- MgCoV2O7 [C2]: PBE+U largest spin moment on one atom 2.670 μB
- FePS3 [C2/m], +0.75% (001) biaxial strain: LDA largest spin moment on one atom 3.504 μB; vs experiment: unstrained FePS3 (monoclinic layered, C2/m): ordered moment = 4.52 μB (single crystal, for Fe, 2 K, single-crystal neutron diffraction)
- MnS [I-4m2], under biaxial strain of +2% in the (001) plane, other dimensions fixed: r2SCAN+rVV10 largest spin moment on one atom 4.292 μB; vs experiment: unstrained MnS (α, Fm-3m): ordered moment = 5 μB (for Mn, 4.2 K)
- GeCo [Pm-3m], spins antiparallel between neighbouring (111) planes: PBE largest spin moment on one atom 0.000 μB, energy relative to the ferromagnetic start 66.32 meV per Co atom